Simulation summary

Task: estimate the HSE06 result for As at the S position (As_S) (next to 2 In, 3 Na and 1 Tl) in Na2TlInS4 (P2/m, monoclinic) (1/16 substitution).
Answer: calculated largest energy gap near the Fermi level 1.021 eV and calculated HOMO-LUMO gap 0.000 eV

Task: estimate the HSE06 result for a neutral In self-interstitial (In_i) in KIn5S8 (C2/m, monoclinic) (calculated in a cell of 28 atoms).
Answer: calculated largest energy gap near the Fermi level 1.610 eV and calculated HOMO-LUMO gap 0.000 eV

Task: estimate the HSE06 result for ZnMn2SnO6 (R3) (remark: doubtful).
Answer: calculated largest energy gap near the Fermi level 1.181 eV

Task: estimate the DD-RSH-CAM result for As substituting for O in Mg2SiO4 (Fd-3m) (1 in 16) (remark: doubtful: the run may have ended in a false, metastable or unconverged electronic or spin state).
Answer: calculated largest energy gap near the Fermi level 1.517 eV and calculated HOMO-LUMO gap 0.000 eV
In the lab, undoped Mg2SiO4 (forsterite, Pnma) shows an optical gap of 7.5 eV (single crystal, onset of absorption, possibly excitonic, band gap may be higher, optical transmission).

Q: What does HSE06 give for AlB5P5As (Pm)?
A: The calculated largest energy gap near the Fermi level is 0.603 eV and the calculated HOMO-LUMO gap is 0.603 eV.

Task: estimate the HSE06+D3(BJ) result for Cl at the Se position (Cl_Se) in MoSSe (Pnnm, orthorhombic) (1/8 substitution) (remark: doubtful: a missing or small moment may come from starting with too little spin, or none).
Answer: calculated largest energy gap near the Fermi level 0.920 eV
As measured, MoSSe (P3m1) has an optical gap of 1.78 eV (film, 1 layer, 0 K, photoluminescence of the neutral exciton).

Q: What does HSEsol give for LiZrRhSn (F-43m)?
A: The calculated largest energy gap near the Fermi level is 1.775 eV and the calculated HOMO-LUMO gap is 1.775 eV.

Q: What does r²SCAN+rVV10 give for neutral Li at an interstitial site (Li_i) in VB2F8 (C2/m, monoclinic) (calculated in a cell of 33 atoms)?
A: The calculated largest energy gap near the Fermi level is 1.383 eV and the calculated HOMO-LUMO gap is 0.000 eV.

Task: estimate the HSE06 result for Ge at the Si position (Ge_Si) in orthorhombic BaSiO3 (1/8 substitution).
Answer: calculated largest energy gap near the Fermi level 6.137 eV and calculated HOMO-LUMO gap 6.137 eV

Q: What does HSE06 give for a neutral P interstitial in InGa5Al2P8 (Pm) (32-atom cell)?
A: The calculated largest energy gap near the Fermi level is 0.530 eV and the calculated HOMO-LUMO gap is 0.000 eV.

Q: What does LDA give for wurtzite MgTe?
A: The calculated largest energy gap near the Fermi level is 2.157 eV and the calculated HOMO-LUMO gap is 2.157 eV.
When MgTe (P63mc) is measured, the band gap is 3.49 eV (β, wurtzite, direct).

Q: What does PBEsol give for a neutral B monovacancy (V_B) in Mg2ZnBN3 (P6_3/mmc, hexagonal) (calculated in a cell of 42 atoms)?
A: The calculated largest energy gap near the Fermi level is 0.327 eV and the calculated HOMO-LUMO gap is 0.000 eV.

Q: What does HSE06 give for a neutral Cd monovacancy (V_Cd) (site 1 of 2) in Cd3ZnS2Se2 (Cmm2, orthorhombic) (calculated in a cell of 32 atoms)?
A: The calculated largest energy gap near the Fermi level is 1.884 eV and the calculated HOMO-LUMO gap is 0.000 eV.

Q: What does HSE06 give for a neutral O monovacancy (V_O) (site 3 of 12) in MoO3 (P1, triclinic) (calculated in a cell of 32 atoms)?
A: The calculated largest energy gap near the Fermi level is 2.293 eV and the calculated HOMO-LUMO gap is 0.588 eV.
Measurements on undoped MoO3 (orthorhombic alpha-MoO3, Pnma) find a band gap of 3.2 eV.

Q: What does evGW0@r²SCAN give for CdZn3S2Se2 (Pm, monoclinic)?
A: The calculated largest energy gap near the Fermi level is 2.571 eV and the calculated HOMO-LUMO gap is 2.571 eV.

Q: What does GW (G0W0 from r²SCAN) give for Bi at the Se position (Bi_Se) in Mg2SeTe (R3m, rhombohedral) (1/16 substitution) (remark: doubtful)?
A: The calculated largest energy gap near the Fermi level is 1.640 eV.